Calculations on CdAgRhH6 (space group F-43m) with PBEsol+SOC (remark: doubtful: it includes the strain energy of another functional's geometry) yield a formation energy per atom of 0.0 eV/atom. With DFT-HSE06, we obtain for TaTi3C4 (space group Cmmm) a cell volume per atom of 10 Å3/atom. With RS-DDH, we obtain for CsLiGeF6 (space group P312) a calculated band gap of 11.8 eV. With MACE-MPA-0 (machine-learned potential), we obtain for LiSb3O4Cl2 (space group Amm2) (+1% biaxial strain in the (100) plane) a ΔE vs. the undeformed cell of 1.060 meV atom⁻¹ and an average in-plane stress (tensile positive) of 0.977 GPa. Calculations on bcc vanadium metal with DFT-PBEsol yield a cell volume per atom of 13 Å3/atom. In the lab, it shows a volume of 13.78 Å³/atom (diffraction). With optB88-vdW, we obtain for NbPt2 (space group P6/mmm) (at 12 GPa) a lowest optical phonon frequency at Γ (imaginary shown as negative) of 39.84 1/cm. Calculations on Ga2Al3N3P2 (space group R3m) (at 2.5 GPa) with DFT-r2SCAN yield a D(E) averaged from about 0.2 eV below to about 0.2 eV above EF of 0.055 states/eV per atom. Calculations on Sr2PtH4 (space group I4/mmm) with SevenNet-l3i5 (machine-learned potential) yield a formation energy per atom of -0.6 eV/atom.